First-principles data

Crystal  Space group  Case  expt.  Method  Remark  Calculated band gap [eV]
LiBaP  P63/mmc  -  -  HSE06  -  1.68
Cu2Mo4O13  P-1  -  -  r2SCAN  -  0.87
Al4CsCuGe4S12Zn  I-4  -  -  HSE06  -  2.88
Ba2CuO6U  I4/m  -  -  HSE06  -  3.16
TiS2  R-3m  -  TiS2 (C6 (CdI2 type), P-3m1): optical gap = 0.7 eV (298 K, near-stoichiometric, slightly Ti-rich)  QSGW  -  0.39
Ba16Cu7LaNbO48Te7  Cmmm  -  -  r2SCAN+U  -  0.76
InKO2  R-3m  -  -  DD-r2SCANH with spin-orbit coupling  -  5.04
SnNb3O6  P63/mcm  no spin  -  r2SCAN  -  0.00
CoNiSi2  P21  -  -  r2SCAN  -  0.00
ordered Cd0.8Zn0.2S  R3m  -  -  r2SCAN+rVV10  -  1.59
Li4Zn2InSbS8  C2  -  -  HSE06  -  2.29
AsBa2InTe2  Pnma  -  -  HSE06  -  1.17
T′-phase CuO4Pr2  -  -  -  HSE06  4f levels left out  2.27
Ca3Hf4O12Sr  Pm  -  -  HSE06  -  6.07
Cs2MnSe2  Ibam  -  -  HSE06  -  2.22
As13GaRe6  R3m  -  -  HSE06  -  1.29
Ca2PbO4  Pbam  -  band gap = 2.94 eV (orthorhombic, powder)  HSE06  -  2.76
BC2N  R3m  -  BC2N (phase not stated): band gap = 2.0 eV  HSE06 with spin-orbit coupling  -  5.02
C7Ta8Zr3  P-3m1  -  -  PBEsol  -  0.00
chalcopyrite As2MgSn  I-42d  -  -  DD-RSH-CAM with spin-orbit coupling  -  1.38
double perovskite LiO6OsSr2  -  -  -  HSE06  -  0.29
As6Co20Cs  Cm  -  -  r2SCAN  -  0.00
BO4Ta  Imma  -  -  HSE06  -  4.32
As3BiO6  P21212  -  -  HSE06  -  3.22
InS6Y3  Ia-3  -  -  HSE06  -  1.85
Na2Pb2TeSe2  R-3m  -  -  HSE06 with spin-orbit coupling  -  1.13
Au3Cu4O12Pb  P2  -  -  r2SCAN  -  0.00
ordered ZnTe0.5S0.5  R3m  -  ZnTe0.5S0.5 (alloy): band gap = 2.36 eV  HSE06  -  1.28
CdP2  Pna21  -  CdP2 (phase not stated): band gap = 2.02 eV  HSE06  -  2.11
Zr4AsN3  P63/mmc  -  -  r2SCAN  -  0.00
Mo6S8Ti  P1  -  -  r2SCAN  -  0.40
Fe2MnSi  Fm-3m  -  -  OFR2  -  0.00